We ran DFT (PBEsol) on trigonal Pb1 Si3 (P3m1, #156) (remark: without LO-TO splitting) and found that its highest zone-center phonon is 440 cm⁻¹.
We ran HISS on HfTi2N2 (Immm) (at 2.5 GPa) (remark: without LO-TO splitting) and found that its highest zone-center phonon is 654 cm⁻¹.
We ran r2SCAN meta-GGA on monoclinic Ag2 Hg1 S3 Se1 Si1 (Cm, #8) (remark: without LO-TO splitting) and found that its highest zone-center phonon is 501 cm⁻¹.
When trigonal Ag1 Cl6 Ir1 K2 (P-3m1, #164) (+1% strain along the [1-100] axis, no transverse cell relaxation) is calculated with r2SCAN meta-GGA (remark: without LO-TO splitting), the highest zone-center phonon is 317 cm⁻¹.
When hexagonal Si3 Ti2 (P63/mmc, #194) is calculated with PET-OMat-S (machine-learned potential) (remark: without LO-TO splitting), the highest zone-center phonon is 417 cm⁻¹.
When tetragonal Ba2 C1 In1 Sr1 (P4/mmm, #123) is calculated with MACE-MPA-0 (machine-learned potential) (remark: without LO-TO splitting), the highest zone-center phonon is 260 cm⁻¹.
When pyrite-type cadmium peroxide (under biaxial strain of -2.4% in the (110) plane) is calculated with DFT (PBEsol) (remark: without LO-TO splitting), the highest zone-center phonon is 872 cm⁻¹.
When Zn3SiAl (P63mc) is calculated with DFT (PBEsol) (remark: without LO-TO splitting), the highest zone-center phonon is 264 cm⁻¹.
We ran DFT (PBEsol) on Zn2Al3 (R-3m) (remark: without LO-TO splitting) and found that its highest zone-center phonon is 278 cm⁻¹.
We ran HISS on WRhCu2 (P4/mmm) (remark: doubtful: it relaxed to a cell whose proportions differ from the given one's by over 8%; without LO-TO splitting) and found that its highest zone-center phonon is 214 cm⁻¹.
When Al3PAs2 (I-4m2) (at 1 GPa) is calculated with r2SCAN meta-GGA (remark: without LO-TO splitting), the highest zone-center phonon is 440 cm⁻¹.
We ran DFT (PBEsol) on cubic Mo1 V1 W2 (Fm-3m, #225) (remark: without LO-TO splitting) and found that its highest zone-center phonon is 291 cm⁻¹.
We ran vdW-DF3-opt2 on hexagonal P1 Pd1 Y1 (P63/mmc, #194) (remark: without LO-TO splitting) and found that its highest zone-center phonon is 316 cm⁻¹.
We ran rVV10 on cubic argon (Pm-3n, #223) (P = 1.5 GPa) (remark: without LO-TO splitting) and found that its highest zone-center phonon is 184 cm⁻¹.
We ran DFT (PBEsol) on orthorhombic cesium peroxide (Cmce, #64) (+0.75% uniaxial strain parallel to [010]) (remark: without LO-TO splitting) and found that its highest zone-center phonon is 837 cm⁻¹. Measurements on unstrained CsO (Immm) find a highest zone-centre phonon of 742.5 cm⁻¹ (powder, Raman).
When orthorhombic B2 Cr1 W1 (Amm2, #38) is calculated with DFT (PBEsol) (remark: without LO-TO splitting), the highest zone-center phonon is 781 cm⁻¹.